* CsBiO3 (space group Pm-3m): MACE-MPA-0 (machine-learned potential) Voigt–Reuss–Hill shear modulus 40.60 GPa, E_Hill 100.3 GPa, single-crystal elastic constant C11 117.0 GPa, single-crystal elastic constant C12 35.97 GPa, single-crystal elastic constant C44 40.68 GPa, Hill-averaged Poisson ratio 0.235
* ordered Y2In2Al0.5Ga0.5N5 (space group P2/m): SevenNet-0+D3(BJ) (machine-learned potential) Voigt–Reuss–Hill shear modulus 62.60 GPa, E_Hill 166.5 GPa, frequency of the highest optical mode at Γ in the computed cell 567.5 cm⁻¹, enthalpy of mixing ΔH_mix from the R-3m end members Y2In2AlN5 and Y2In2GaN5 -2.360 meV per atom, Hill-averaged Poisson ratio 0.330, v_L (polycrystal) 5.964 km/s
* Ru4Cu3Ag (space group R-3m): PET-OMAD-S (machine-learned potential) Voigt–Reuss–Hill shear modulus 76.27 GPa, E_Hill 205.8 GPa, single-crystal elastic constant C11 363.4 GPa, single-crystal elastic constant C12 228.5 GPa, single-crystal elastic constant C13 130.5 GPa, single-crystal elastic constant C33 357.1 GPa
* Zr3Te2S (space group R32): LDA (remark: doubtful: differences from other cells or methods may come from unequal k-meshes, smearings or other settings) Voigt–Reuss–Hill shear modulus 68.99 GPa, E_Hill 174.0 GPa
* ScGaO3 (space group C2/m): MACE-MPA-0+D3(BJ) (machine-learned potential) Voigt–Reuss–Hill shear modulus 68.23 GPa, E_Hill 178.4 GPa, Hill-averaged Poisson ratio 0.307, v_L (polycrystal) 7.349 km/s, transverse elastic wave velocity in the polycrystal 3.877 km/s, Debye temperature derived from elastic moduli 565.2 K
* Ta2NbC3 (space group P-3m1): PET-OMat-S (machine-learned potential) Voigt–Reuss–Hill shear modulus 174.1 GPa, E_Hill 438.5 GPa, single-crystal elastic constant C11 523.8 GPa, single-crystal elastic constant C12 176.1 GPa, single-crystal elastic constant C13 212.8 GPa, single-crystal elastic constant C33 487.4 GPa
* Li4H8O4I2BrCl (space group Pm): MACE-MPA-0 (machine-learned potential) Voigt–Reuss–Hill shear modulus 8.37 GPa, E_Hill 22.09 GPa, frequency of the highest optical mode at Γ in the computed cell 3477 cm⁻¹, Hill-averaged Poisson ratio 0.320, v_L (polycrystal) 3.455 km/s, transverse elastic wave velocity in the polycrystal 1.779 km/s
* ordered Cd0.6Hg0.2Zn0.2Te (space group P1): PET-OMAD-S (machine-learned potential) Voigt–Reuss–Hill shear modulus 14.73 GPa, E_Hill 39.52 GPa, frequency of the highest optical mode at Γ in the computed cell 177.3 cm⁻¹, enthalpy of mixing ΔH_mix from the Cm end members Cd4ZnTe5 and Hg4ZnTe5 1.351 meV per atom
* La2FeAlO6 (space group R-3): MACE-MPA-0 (machine-learned potential) (remark: not the ground state) Voigt–Reuss–Hill shear modulus 81.00 GPa, E_Hill 208.7 GPa, single-crystal elastic constant C11 282.9 GPa, single-crystal elastic constant C12 122.7 GPa, single-crystal elastic constant C13 93.70 GPa, single-crystal elastic constant C33 293.7 GPa
* ordered AgIn0.5Ga0.5Te2 (space group I-4): r²SCAN Voigt–Reuss–Hill shear modulus 15.78 GPa, E_Hill 42.26 GPa, enthalpy of mixing ΔH_mix from the I-42d end members AgInTe2 and AgGaTe2 1.568 meV per atom, Hill-averaged Poisson ratio 0.339, v_L (polycrystal) 3.331 km/s, transverse elastic wave velocity in the polycrystal 1.644 km/s
* BiSb3Te6 (space group Pm): PET-MAD-S 1.6+D3(BJ) (machine-learned potential) Voigt–Reuss–Hill shear modulus 16.23 GPa, E_Hill 40.70 GPa; vs observed: Bi0.5Sb1.5Te3 (alloy, R-3m): shear modulus 21.1 GPa (initial sample before powdering, 4 mass% excess Te, ultrasonic), Young's modulus 44 GPa (polycrystal, zone melted, normal to growth direction, PEM)
* CoCu (space group P2/m): MEAM (force field) Voigt–Reuss–Hill shear modulus 67.43 GPa, E_Hill 179.8 GPa
* ordered Ge1.5Si1.5N4 (space group C2): GGA-PBEsol Voigt–Reuss–Hill shear modulus 121.2 GPa, E_Hill 308.9 GPa
* ZnSe (space group P4/nmm): MACE-MPA-0+D3(BJ) (machine-learned potential) Voigt–Reuss–Hill shear modulus 15.50 GPa, E_Hill 39.07 GPa, single-crystal elastic constant C11 63.63 GPa, single-crystal elastic constant C12 15.80 GPa, single-crystal elastic constant C13 18.79 GPa, single-crystal elastic constant C33 27.98 GPa; vs observed: ZnSe (F-43m): shear modulus 29.1 GPa, Young's modulus 67.2 GPa (polycrystal, 298 K, chemical vapour deposited)
* HfSnSi2O8 (space group I-4m2): MACE-MPA-0 (machine-learned potential) Voigt–Reuss–Hill shear modulus 90.91 GPa, E_Hill 237.6 GPa, single-crystal elastic constant C11 361.5 GPa, single-crystal elastic constant C12 69.29 GPa, single-crystal elastic constant C13 143.4 GPa, single-crystal elastic constant C33 444.5 GPa
* ordered RbCd0.5Hg0.5F3 (space group Fm-3m): RPBE Voigt–Reuss–Hill shear modulus 19.34 GPa, E_Hill 52.01 GPa, frequency of the highest optical mode at Γ in the computed cell 453.2 cm⁻¹, Hill-averaged Poisson ratio 0.344, v_L (polycrystal) 4.002 km/s, transverse elastic wave velocity in the polycrystal 1.950 km/s
* TiSiN2O (space group Cc): MACE-MPA-0+D3(BJ) (machine-learned potential) (remark: doubtful: it relaxed to a cell whose proportions differ from the given one's by over 8%) Voigt–Reuss–Hill shear modulus 51.21 GPa, E_Hill 132.3 GPa, frequency of the highest optical mode at Γ in the computed cell 928.5 cm⁻¹, Hill-averaged Poisson ratio 0.292, v_L (polycrystal) 7.650 km/s, transverse elastic wave velocity in the polycrystal 4.148 km/s
* In4AlGaP4As2 (space group Cm): PET-OMAD-S (machine-learned potential) Voigt–Reuss–Hill shear modulus 31.32 GPa, E_Hill 80.88 GPa, frequency of the highest optical mode at Γ in the computed cell 401.1 cm⁻¹, enthalpy of mixing ΔH_mix from the Cm end members In2GaP2As and In2AlP2As -2.365 meV per atom
* Rh3Co2Ru7 (space group P-62m): SevenNet-0 (machine-learned potential) Voigt–Reuss–Hill shear modulus 46.28 GPa, E_Hill 129.7 GPa, frequency of the highest optical mode at Γ in the computed cell 238.4 cm⁻¹, enthalpy of mixing ΔH_mix from the P-6m2 end members RhCo3 and RhRu3 54.83 meV per atom, Hill-averaged Poisson ratio 0.401, v_L (polycrystal) 4.936 km/s
* InAlO3 (space group R3c): SevenNet-l3i5 (machine-learned potential) Voigt–Reuss–Hill shear modulus 91.95 GPa, E_Hill 233.2 GPa, single-crystal elastic constant C11 346.7 GPa, single-crystal elastic constant C12 144.8 GPa, single-crystal elastic constant C13 82.49 GPa, single-crystal elastic constant C33 238.8 GPa
* Y4P2Se2S (space group P-42m): GGA-PBE Voigt–Reuss–Hill shear modulus 7.49 GPa, E_Hill 21.24 GPa, frequency of the highest optical mode at Γ in the computed cell 345.0 cm⁻¹, enthalpy of mixing ΔH_mix from the P-43m end members Y4P2Se3 and Y4P2S3 -2.228 meV per atom, Hill-averaged Poisson ratio 0.418, v_L (polycrystal) 3.840 km/s
* ordered In0.4Sc0.6N (space group C2/m): PET-MAD-S 1.6 (machine-learned potential) Voigt–Reuss–Hill shear modulus 124.8 GPa, E_Hill 307.4 GPa, frequency of the highest optical mode at Γ in the computed cell 601.9 cm⁻¹, Hill-averaged Poisson ratio 0.232, v_L (polycrystal) 7.650 km/s, transverse elastic wave velocity in the polycrystal 4.521 km/s
* MnFe2Ni (space group Pmmm): PET-OMat-S (machine-learned potential) Voigt–Reuss–Hill shear modulus 75.07 GPa, E_Hill 188.3 GPa
* FePtNi2 (space group Pmmm): EAM (force field) Voigt–Reuss–Hill shear modulus 56.71 GPa, E_Hill 154.6 GPa, Hill-averaged Poisson ratio 0.363, v_L (polycrystal) 4.458 km/s, transverse elastic wave velocity in the polycrystal 2.068 km/s, Debye temperature derived from elastic moduli 307.0 K
* CdZn4O5 (space group Cm): SevenNet-0 (machine-learned potential) Voigt–Reuss–Hill shear modulus 32.67 GPa, E_Hill 90.00 GPa
* ordered Mg0.5Zn0.5Sn0.5Ge0.5O3 (space group R3): rigid-ion Morse (force field) Voigt–Reuss–Hill shear modulus 73.64 GPa, E_Hill 191.7 GPa, single-crystal elastic constant C11 329.6 GPa, single-crystal elastic constant C12 129.1 GPa, single-crystal elastic constant C13 78.79 GPa, single-crystal elastic constant C33 246.6 GPa
* IrPtGeSi (space group P2_1/m): PET-OMat-S (machine-learned potential) Voigt–Reuss–Hill shear modulus 80.38 GPa, E_Hill 209.4 GPa
* WMoO6 (space group Pm): rVV10 Voigt–Reuss–Hill shear modulus 48.61 GPa, E_Hill 116.7 GPa
* LiCu2VS4 (space group P-42m): PET-OMAD-S (machine-learned potential) Voigt–Reuss–Hill shear modulus 14.99 GPa, E_Hill 37.98 GPa, frequency of the highest optical mode at Γ in the computed cell 468.3 cm⁻¹, Hill-averaged Poisson ratio 0.267
* L12 PtAu3: EAM (force field) Voigt–Reuss–Hill shear modulus 9.75 GPa, E_Hill 28.58 GPa, ΔH_mix from the Fm-3m end members Pt and Au 24.44 meV per atom, Hill-averaged Poisson ratio 0.466, v_L (polycrystal) 2.855 km/s, transverse elastic wave velocity in the polycrystal 0.718 km/s
* WSiC2 (space group R3m): PET-OMat-S (machine-learned potential) Voigt–Reuss–Hill shear modulus 79.50 GPa, E_Hill 212.4 GPa, single-crystal elastic constant C11 336.6 GPa, single-crystal elastic constant C12 166.4 GPa, single-crystal elastic constant C13 121.3 GPa, single-crystal elastic constant C33 460.8 GPa
* ordered Ga0.25Al0.75P0.5Sb0.5 (space group R3m): PET-OMAD-S+D3(BJ) (machine-learned potential) Voigt–Reuss–Hill shear modulus 29.66 GPa, E_Hill 77.44 GPa, single-crystal elastic constant C11 105.8 GPa, single-crystal elastic constant C12 46.02 GPa, single-crystal elastic constant C13 40.98 GPa, single-crystal elastic constant C33 130.6 GPa